Formula	Space group	System	Theory	Computed band gap E$_g$ [eV]	measured
PtNb	#166	-	vdW-DF-cx	0.0	PtNb (phase not stated): band gap 0 eV (a metal, no gap)
WAs$_2$	#36	under uniaxial strain of -1.5% in the [001] direction	HSE	0.0	-
Mg2NiAg	Fm-3m	-	HSE12s	0.0	-
NbBiO$_4$	#36	-0.75% biaxial strain parallel to (001)	r²SCAN	2.8	unstrained NbBiO4 (phase not stated): band gap 3.5 eV
Au$_6$PdMg	#139	-	DFT-LDA	0.0	-
PtReS$_3$Se	#156	-	r2SCAN+rVV10+SOC	0.0	-
cubic perovskite AlLaO$_3$	-	-	DFT-LDA	3.5	AlLaO3 (R-3c): band gap 5.6 eV (single crystal, optical measurement)
Ti$_2$HfSe$_6$	#12	-	WC	0.0	-
tetragonal CdCu$_2$GeSe$_4$	-	under uniaxial strain of -1.2% in the [110] direction	SOGGA	0.0	unstrained CdCu2GeSe4 (α, stannite type, I-42m): band gap 1.2 eV
Ge$_3$Bi$_2$Se$_6$	#160	under an applied pressure of 2 GPa	r2SCAN+rVV10	0.0	-
Ge$_3$SeTe$_2$	#164	-	HSE06@PBE	0.6	-
AlPd$_2$Ti	#194	-	MS-B86bl	0.0	-